Simulation summary

According to DFT (PBE), Sc6Co7Tl16 (I4/mmm) has a magnetization M of 0.03 μB/atom.
According to DFT (PBEsol), CoCu3Al8 (C2) (remark: doubtful: it includes the strain energy of another functional's geometry) has a ΔH_f of -0.24 eV atom⁻¹.
According to r2SCAN meta-GGA, PtAl3 (R-3m) has an atomic volume of 15.6 Å³/atom.
According to PBE+U, FeZrO3 (R-3) has an atomic volume of 12.2 Å³/atom.
Experimentally, GaAs (F-43m) has a hole mass of 0.5 m_e (averaged). At the DFT (PBEsol) level, ZB gallium monoarsenide shows a hole effective mass m_h* harmonically averaged over directions of 0.065 m_e.
According to MACE-MPA-0 (machine-learned potential), CdSnN2 (R3m) has an isotropic shear modulus μ (Hill approximation) of 37.48 GPa, an isotropic Young's modulus in the Voigt–Reuss–Hill (VRH) scheme of 102.0 GPa, an elastic constant C11 of 180.2 GPa, an elastic constant C12 of 97.33 GPa, an elastic constant C13 of 82.27 GPa and an elastic constant C33 of 211.2 GPa.
According to PET-OMat-S (machine-learned potential), ThGeO4 (I41/a) (+1.5% biaxial strain in the (001) plane) has a strain energy of 5.139 meV per atom and a mean in-plane stress σ_∥ (positive = tensile) of 4.170 GPa.
According to DFT-LDA, NbTaTi2Si4 (Pmm2) has a density of states N(E) averaged over approximately E_F ± 0.2 eV of 0.548 states/eV per atom.
According to PET-OMat-S (machine-learned potential), HfSiC2 (P3m1) has an atomic volume of 13.3 Å³/atom.
Experimentally, unstrained Se (P3221) has a smallest direct gap of 1.95 eV (at an unstated temperature). According to DFT (PBEsol), trigonal Se (P3221) (+0.8% uniaxial strain along [11-20]) has a calculated lowest direct band-gap energy E_dir of 0.472 eV.
According to DFT (PBEsol), Zr2GeSiO8 (Pm) has a ΔH_f of -2.78 eV atom⁻¹.
According to DFT (PBE), ordered Mg0.25Zn0.75O (I-42m) ((100) plane strained biaxially by -3%) (remark: without LO-TO splitting) has a maximum zone-center phonon frequency (no LO-TO splitting) of 531 cm⁻¹.
According to DFT (PBEsol), Hf2TiNb4N7 (Imm2) (shear strain of +2.25% between the [100] and [001] directions) has a density of states N(E) averaged over approximately E_F ± 0.4 eV of 0.417 states/eV per atom, a strain energy of 4.244 meV per atom and a shear stress of 5.704 GPa.
According to PET-OMAD-S (machine-learned potential), ordered W0.5Mo0.5N (P-3m1) has an atomic volume of 9.9 Å³/atom.
According to DFT (PBEsol), FeRhPtAl (Pmmm) (+2% uniaxial strain along [010]) has a largest Pt–ligand distance in the first coordination shell of 2.850 Å and an avg. transverse strain ε_T of -0.713 %.
At the DFT-LDA level, GeSSe (P-3m1) (remark: doubtful: it includes the strain energy of another functional's geometry) shows a ΔH_f of -0.25 eV atom⁻¹.